Calculated properties

Q: What does LDA give for 3R-MoS2 (R3m) (+3.6% uniaxial strain along [11-20])?
A: The cell volume per atom is 17.1 A^3/atom.
When unstrained MoS2 (R3m) is measured, the volume is 17.73 Å³/atom (diffraction).

Q: What does rigid-ion Morse (force field) give for rhombohedral zinc metagermanate (R32, rhombohedral)?
A: The cell volume per atom is 9.6 A^3/atom.

Task: estimate the GGA-PBEsol result for orthorhombic calcium chloride (Pnnm, orthorhombic).
Answer: cell volume per atom 27.3 A^3/atom
Experimentally, CaCl2 (Pnnm) has a volume of 28.09 Å³/atom (diffraction).

Task: estimate the PET-OMat-S (machine-learned potential) result for tetragonal Na3V6N11 (P4bm, tetragonal) (-1% uniaxial strain along [100]).
Answer: cell volume per atom 14.3 A^3/atom